Simulation summary

With EAM (force field), we obtain for Ti4CoAu (space group #123) (remark: doubtful: it relaxed to a cell whose proportions differ from the given one's by over 8%) a single-crystal elastic constant C44 of 58.85 GPa, a Hill-averaged Poisson ratio of 0.372, a polycrystalline longitudinal sound velocity of 4.645 km s⁻¹, a polycrystalline shear wave velocity of 2.098 km s⁻¹ and a θD from the mean sound velocity of 275.6 K.
Calculations on NbMoS4 (space group P2/m) with RPA@r2SCAN yield a ΔEf of -0.96 eV/atom.
With B3PW91, we obtain for ordered Sc0.6Al0.4N (space group #119) a calculated lowest direct band-gap energy E_dir of 3.678 eV.
Calculations on Co2NiCu5 (space group #12) with r2SCAN yield a magnetic moment per atom of 0.51 μ_B/atom.
Calculations on YAgTeSe (space group #10) with HSE06 yield a calculated energy band gap of 1.26 eV.
Calculations on Hg2ZnSb2 (space group P3m1) (+0.5% biaxial strain in the (0001) plane) with PBEsol yield a mean atomic volume of 25.2 Å3/atom.
Calculations on Ti4TaSi5 (space group #123) with PET-OMat-S (machine-learned potential) (remark: without LO-TO splitting) yield a highest phonon wavenumber at q = 0 (without LO–TO splitting) of 351 cm^-1.
With vdW-DF2, we obtain for CoHgF2 (space group #166) (moments aligned in the same direction) a magnetic moment per atom of 0.69 μ_B/atom.
With PBEsol+SOC, we obtain for TaW2Al (space group #225) a calculated energy band gap of 0.00 eV.
Calculations on CoNi2Al8 (space group #2) with PBEsol (remark: doubtful: it relaxed to a cell whose proportions differ from the given one's by over 8%) yield a θD from the mean sound velocity of 504.7 K.
With rVV10, we obtain for 6R-TaSe2 (space group #160) (+0.5% uniaxial strain parallel to [11-20]) a mean atomic volume of 22.7 Å3/atom. Experimentally, unstrained TaSe2 (P63/mmc) has a volume of 21.58 Å³/atom (diffraction).
Calculations on ZrSnS4 (space group #115) (-1% uniaxial strain parallel to [001]) with vdW-DF2 yield an E(ε) − E(0) of 0.374 meV/atom and an applied uniaxial stress (σ > 0 for tension) of -0.419 GPa.
Calculations on Co2CrGaO6 (space group #146) with vdW-DF-C09 yield a magnetic moment per atom of 0.30 μ_B/atom.
Calculations on YIrH6 (space group #166) with PET-OMat-S (machine-learned potential) yield a lowest zone-center optical phonon frequency (negative if imaginary) of -60.87 cm^-1.
Calculations on RbScTe2 (space group #166) with r2SCAN yield a lowest zone-center optical phonon frequency (negative if imaginary) of 67.89 cm^-1.
With r2SCAN, we obtain for Pd2CuSn4 (space group R-3m) (+1% biaxial strain in the (11-20) plane) an average DOS within approximately ±0.2 eV of the Fermi level of 0.359 states/eV per atom, an E(ε) − E(0) of 1.449 meV/atom and a ⟨σ∥⟩ (tension positive) of 1.099 GPa.
Calculations on Al5As3Se3 (space group #25) (at a pressure of 2 GPa) with SCAN+rVV10 yield a calculated energy band gap of 1.52 eV.
Calculations on Sc5Co4Sn (space group #123) with PBEsol yield a magnetic moment per atom of 0.04 μ_B/atom.
With r2SCAN, we obtain for SnHgZnTe3 (space group #107) (at a pressure of 1 GPa) an a-axis lattice constant of 4.272 Å, a c-axis length of 18.09 Å, a density of 7.721 g cm⁻³, a mean nearest-neighbour (NN) spacing of 2.890 Å and an average distance from the Sn site to its 6 nearest neighbors of 3.042 Å.
With PBEsol, we obtain for RbKN6 (space group I422) (remark: without LO-TO splitting) a highest phonon wavenumber at q = 0 (without LO–TO splitting) of 2166 cm^-1.
With MACE-MPA-0 (machine-learned potential), we obtain for Co2AlSi2 (space group #164) (biaxial ε∥ = -1%, (0001) plane) a mean atomic volume of 12.2 Å3/atom.
Calculations on FeCo7 (space group #69) with MEAM (force field) (remark: without LO-TO splitting) yield a highest phonon wavenumber at q = 0 (without LO–TO splitting) of 306 cm^-1.
Calculations on Al2Se3S2 (space group #8) (-1% uniaxial strain parallel to [010]) with HSE06 yield an a-axis lattice constant of 10.47 Å, a b of 6.162 Å, a c-axis length of 7.375 Å, a density of 3.471 g cm⁻³, a mean nearest-neighbour (NN) spacing of 2.325 Å and a minimum distance from Se to its nearest neighbors of 2.440 Å.
Calculations on Sr4PbSeI2 (space group #10) with rSCAN (remark: doubtful: the gap is so narrow that the bands may be crossed or inverted) yield a calculated energy band gap of 0.08 eV.
With LDA, we obtain for MnPt6Ni (space group P4/mmm) a ΔEf of -0.14 eV/atom.
Calculations on CsPH (space group #1) with SevenNet-0 (machine-learned potential) (remark: doubtful: it relaxed to a cell whose proportions differ from the given one's by over 8%) yield a bulk modulus B0 of 9 GPa.
With PET-MAD-S 1.6 (machine-learned potential), we obtain for Y4H11F (space group #8) a mean atomic volume of 9.9 Å3/atom.
Calculations on HgCdTe2 (space group P63mc) with PBEsol yield a calculated energy band gap of 0.00 eV.
With r2SCAN, we obtain for K2IrCl2Br4 (space group I4/mmm) an average DOS within approximately ±0.2 eV of the Fermi level of 0.559 states/eV per atom, a spin polarisation near the Fermi level of -89.15 % and a largest local magnetic moment (spin contribution) of 0.614 Bohr magnetons.
Calculations on YZrFeGe2 (space group #12) with PBEsol yield a lowest zone-center optical phonon frequency (negative if imaginary) of 94.40 cm^-1.
Calculations on Bi2InS4I (space group #12) with PET-MAD-S 1.6 (machine-learned potential) yield a mean atomic volume of 27.2 Å3/atom.
With mBJ, we obtain for θ-Al2O3 (space group C2/m) (+3.6% uniaxial strain along [100]) an electron effective mass of 0.43 mₑ.